Simulation summary

When triclinic CuAu$_{3}$Ga intermetallic (space group P$\bar{1}$) is calculated with r²SCAN, the EFG tensor eigenvalue V$_{zz}$ for Cu is 0.88 ×10²¹ V/m², the EFG asymmetry parameter η at the Cu site is 0.83, the abs(C$_{Q}$) for Cu is 4.66 MHz, the maximum copper nuclear quadrupole resonance (NQR) frequency is 2.58 MHz, the EFG tensor eigenvalue V$_{zz}$ for Ga is 3.68 ×10²¹ V/m² and the EFG asymmetry parameter η at the Ga site is 0.74.
When Ni7PtSi8 (space group P-1) is calculated with r²SCAN, the average Bader volume per Ni atom is 12.0 Å^3, the average Bader volume per Pt atom is 20.0 Å^3 and the average Bader volume per Si atom is 11.7 Å^3.
When monoclinic Ag$_{2}$PuBr$_{8}$ (silver plutonium bromide) (space group C2/m) is calculated with HSE06, the calculated smallest valence-to-conduction band separation at the same k-point is 1.65 eV.
When tetragonal Ti$_{5}$WZn$_{2}$ intermetallic (space group I4/mmm) is calculated with r²SCAN, the bandgap calculated with spin–orbit coupling (SOC) is 0.00 eV.
We ran r²SCAN on monoclinic Hf2 Ni2 P4 Pd2 Zr1 (space group Pm) and found that its interband part of Im ε(ω) at a photon energy of 0.5 eV is 19, its interband part of Im ε(ω) at a photon energy of 0.75 eV is 20, its interband part of Im ε(ω) at a photon energy of 1 eV is 30, its interband part of Im ε(ω) at a photon energy of 1.25 eV is 25, its interband part of Im ε(ω) at a photon energy of 1.5 eV is 21 and its interband part of Im ε(ω) at a photon energy of 2 eV is 22.
When tetragonal Pd$_{2}$AgZn$_{3}$ intermetallic (space group P4/mmm) is calculated with r²SCAN, the EFG tensor eigenvalue V$_{zz}$ for Pd is 3.51 ×10²¹ V/m², the EFG asymmetry parameter η at the Pd site is 0.00, the abs(C$_{Q}$) for Pd is 55.9 MHz, the maximum palladium nuclear quadrupole resonance (NQR) frequency is 16.8 MHz, the EFG tensor eigenvalue V$_{zz}$ for Ag is 2.94 ×10²¹ V/m² and the EFG asymmetry parameter η at the Ag site is 0.00.
We ran r²SCAN on orthorhombic Ca$_{2}$Rh$_{5}$Ge$_{4}$ (calcium rhodium germanide) (space group Fmmm) and found that its interband part of Im ε(ω) at a photon energy of 0.5 eV is 56, its interband part of Im ε(ω) at a photon energy of 0.75 eV is 39, its interband part of Im ε(ω) at a photon energy of 1 eV is 31, its interband part of Im ε(ω) at a photon energy of 1.25 eV is 22, its interband part of Im ε(ω) at a photon energy of 1.5 eV is 17 and its interband part of Im ε(ω) at a photon energy of 2 eV is 13.
When tetragonal Mn2 O2 Se1 (space group I4/mmm) is calculated with r²SCAN, the interband part of Im ε(ω) at a photon energy of 0.5 eV is 16, the interband part of Im ε(ω) at a photon energy of 0.75 eV is 3.7, the interband part of Im ε(ω) at a photon energy of 1 eV is 2.0, the interband part of Im ε(ω) at a photon energy of 1.25 eV is 3.1, the interband part of Im ε(ω) at a photon energy of 1.5 eV is 2.2 and the interband part of Im ε(ω) at a photon energy of 2 eV is 1.2.
We ran r2SCAN+rVV10 on orthorhombic CsScAmSe$_{5}$ (cesium scandium americium selenide) (space group Cmcm) and found that its magnetic moment per atom is 0.00 μB per atom.
We ran r2SCAN+rVV10 on cubic Y$_{2}$MnSe$_{4}$ (yttrium manganese selenide) (space group Fd$\bar{3}$m) and found that its average QTAIM charge of Y is 1.97 e, its average QTAIM charge of Mn is 1.20 e and its average QTAIM charge of Se is -1.28 e.
We ran r2SCAN+rVV10 on monoclinic HgOsCl$_{6}$ (mercury osmium chloride) (space group C2/c) and found that its energy separation to the next valence band of the same spin is 0.39 eV.
We ran r2SCAN+rVV10 shifted to the HSE06 gap on K2CeAg2Se4 (space group C2/m) and found that its refractive index extrapolated to infinite wavelength is 2.57, its electronic dielectric constant is 6.59, its optical constant n at 589 nm is 2.91, its optical birefringence (λ → ∞) is 0.314, its Δn(589 nm) is 0.550 and its E$_{onset}$ (direct absorption, α = 1/μm) is 1.43 eV.
When orthorhombic yttrium oxytelluride (space group Fddd) is calculated with r²SCAN, the shortest Y–O bond length is 2.28 Å and the shortest Y–Te bond length is 3.22 Å.
When monoclinic Mn$_{5}$C$_{2}$ (manganese carbide) (space group C2/c) is calculated with r²SCAN, the EFG tensor eigenvalue V$_{zz}$ for C is -0.82 ×10²¹ V/m² and the EFG asymmetry parameter η at the C site is 0.90.
When rhombohedral N3 Pr3 Se2 Si1 (space group R$\bar{3}$) is calculated with r²SCAN, the splitting of the top two valence bands is 0.00 eV.
When trigonal palladium(II) metaarsenate (space group P$\bar{3}$1m) is calculated with r²SCAN, the largest spin magnetic moment in an atom-centered sphere is 1.36 Bohr magnetons. Experiment gives it an ordered moment of 1.92 μB (for Pd, at 5 K, by neutron diffraction, on a powder).